Compound & Symmetry & Method & Result & experimental value \\
\hline
K2CuP & Cmcm & GGA-PBEsol & ρ 2.821 g/cm3; average distance from each atom to its closest neighbor 2.762 Å; lattice parameter a 9.783 Å; unit-cell parameter b 7.351 Å; c lattice constant 5.656 Å; average nearest-neighbor distance at the 13-coordinate K site 3.484 Å & - \\
In$_5$AgTe$_3$ & P$\bar{6}$2m, No. 189 & r²SCAN & ρ 6.512 g/cm3; average distance from each atom to its closest neighbor 3.078 Å; lattice parameter a 9.348 Å; c lattice constant 3.588 Å; average distance from the In site to the atoms in its nearest-neighbour shell 3.368 Å & - \\
Ge$_2$N$_2$O & Cmc2$_1$, No. 36 & GGA-PBEsol & ρ 4.500 g/cm3; lattice parameter a 9.375 Å; unit-cell parameter b 5.795 Å; c lattice constant 5.142 Å & a = 9.312, b = 5.755, c = 5.105 Å (diffraction, on the paper's own axes) \\
HgS & P63mc & GGA-PBEsol & ρ 7.566 g/cm3; average distance from each atom to its closest neighbor 2.549 Å; lattice parameter a 4.165 Å; c lattice constant 27.20 Å; average nearest-neighbor distance at the 4-coordinate Hg site 2.550 Å & HgS (cinnabar, P3121): density = 8.1 g/cm³ \\